First-principles data

| formula | space group | case | lab value | functional | remark | result |
|---|---|---|---|---|---|---|
| anhydrite (anhydrous calcium sulfate) | Cmcm, orthorhombic | +1.6% uniaxial strain along [100] | - | HSE06@PBE | - | calculated smallest direct gap 8.571 eV |
| hafnium germanate | Cmmm, orthorhombic | - | - | rSCAN | - | hole mass (harmonic mean over directions) 1.660 m_e |
| magnesium monoxide | P6₃mc, hexagonal | - | MgO (NaCl type, Fm-3m): electronic permittivity = 3 | PBE | - | lowest optical phonon at the zone centre (negative if imaginary) 114.9 cm⁻¹; mean electronic relative permittivity 3.008 |
| Y₂Sc₂AlN₅ | I4/mmm, tetragonal | - | - | PBE | - | volume 12.5 Å³/atom |
| cubic strontium tin oxide | - | - | - | PET-OMat-S (machine-learned potential) | - | bulk modulus 142 GPa |
| ZnCu₂SnO₄ | P4mm, tetragonal | at 3 GPa | - | rev-vdW-DF2 | - | change in volume -8.462 % |
| CoCuAl | Fmmm | - | - | EAM (force field) | doubtful: it relaxed to a cell whose proportions differ from the given one's by over 8% | volume 13.8 Å³/atom |
| Fe₂MnNiB₂ | Fmm2, orthorhombic | - | - | PBE | - | volume 9.1 Å³/atom |
| t-platinum dibismuthide | - | - | - | PBE | - | density of states within about 0.2 eV of the Fermi level 0.404 states/eV per atom; energy relative to the Pa-3 structure 25.10 meV/atom |
| ordered Sc₀.₅Ga₀.₅N | P4̄m2, tetragonal | - | - | HSEsol | - | calculated smallest direct gap 4.013 eV |
| Zr₃GeO₈ | I4̄2m, tetragonal | +1.6% biaxial strain in the (001) plane, other dimensions held | - | LDA | - | calculated band gap 3.87 eV |
| NaAuO | Cmme | - | - | r2SCAN | - | bulk modulus 48 GPa |
| BaLaFe₂O₆ | Fm3̄m, cubic | spins alternating (111) planes | - | RPBE | - | magnetic moment 0.00 μB/atom |
| In2PAs | P-4m2 | - | - | LDA | - | formation energy -0.21 eV/atom |
| cubic VFeSb | - | - | - | PBE+U | - | shear modulus (Hill average) 61.35 GPa; Young's modulus (Hill average) 162.6 GPa; elastic constant C11 285.3 GPa; elastic constant C12 90.06 GPa; elastic constant C44 44.54 GPa |
| TaSiC₂ | P3m1, trigonal | +2.25% uniaxial strain along [0001], other dimensions held | - | PBE | - | density of states within about 0.4 eV of the Fermi level 0.368 states/eV per atom; energy relative to the unstrained cell 6.856 meV/atom; uniaxial stress, positive in tension 7.758 GPa |
| trilithium arsenide | P6₃/mmc, hexagonal | on the lattice of Li3Sb | - | PBE | - | shear modulus (Hill average) 13.00 GPa; Young's modulus (Hill average) 30.07 GPa; elastic constant C11 32.44 GPa; elastic constant C12 12.45 GPa; elastic constant C13 -1.55 GPa |
| ordered AuAl₁.₂₅Ga₀.₇₅ | P4̄2m, tetragonal | P-42m order with 42% unlike pairs | - | PBE | - | volume 18.9 Å³/atom |
| Sc4AlN5 | R-3m | - | - | MACE-MPA-0 (machine-learned potential) | without LO-TO splitting | highest zone-center phonon 670 cm-1 |
| HfMoSi₄ | Cmme, orthorhombic | on the lattice of WMoSi4 | - | r2SCAN | doubtful | density of states within about 0.4 eV of the Fermi level 0.273 states/eV per atom |
| ordered Mg₀.₂₅Zn₀.₇₅O | Pmm2, orthorhombic | -1.6% uniaxial strain along [100] | - | PBE+U | - | energy relative to the unstrained cell 1.362 meV/atom; uniaxial stress, positive in tension -2.257 GPa |
| barium magnesium tetrafluoride | P4/mmm, tetragonal | - | BaMgF4 (orthorhombic, Cmc21): density = 4.539 g/cm³ (293 K, X-ray density) | PBE | - | density 4.384 g/cm³; mean distance to the nearest neighbour 2.357 Å; lattice constant a 3.892 Å; lattice constant c 5.941 Å; mean distance from the Mg site to its 8 nearest neighbours 2.307 Å |
| 1T-stannic selenide | - | +3.6% shear strain between [1-100] and [0001] | unstrained SnSe2 (CdI2 type, P-3m1): smallest direct gap = 1.62 eV (single crystal, 300 K, forbidden direct transitions, optical absorption edge) | GW (G₀W₀@PBE) | - | calculated smallest direct gap 1.703 eV |
| Sr2ZrSnO6 | I4/m | - | - | WC | doubtful: it includes the strain energy of another functional's geometry | formation energy -2.95 eV/atom |
| iron thiogermanate | Fd3̄m, cubic | -0.8% biaxial strain in the (001) plane | - | PBEsol | - | density of states within about 0.4 eV of the Fermi level 0.559 states/eV per atom; energy relative to the unstrained cell 1.146 meV/atom; mean in-plane stress, positive in tension -1.351 GPa |
| TiIrNi₂Si₄ | Pm, monoclinic | - | - | PBEsol | - | density of states within about 0.2 eV of the Fermi level 0.302 states/eV per atom |
| RbSnClI₂ | P4/mmm, tetragonal | at 4 GPa | - | PBE+D3(BJ) | - | volume 36.5 Å³/atom |
| PdFeCoNi | Pmmm, orthorhombic | - | Fe0.25Co0.25Ni0.25Pd0.25 (alloy, Fm-3m): saturation moment per atom = 1.478 μB (magnetization isotherm at 50 K) | WC | - | magnetic moment 1.42 μB/atom |
| Ti₃Pt₂CuAl₆ | Imm2, orthorhombic | +1% biaxial strain in the (010) plane | - | EAM (force field) | - | volume 16.0 Å³/atom |
| SnPt₄Se₁₀ | - | 2D form | - | PBE | - | calculated band gap 1.07 eV |
| zinc monoxide | - | +0.5% uniaxial strain along [11-20] | - | PBE | - | energy relative to the unstrained cell 0.111 meV/atom; uniaxial stress, positive in tension 0.581 GPa |
| CdPbAs₂ | P4̄m2, tetragonal | at 2 GPa | - | PBEsol | doubtful | density of states within about 0.2 eV of the Fermi level 0.155 states/eV per atom |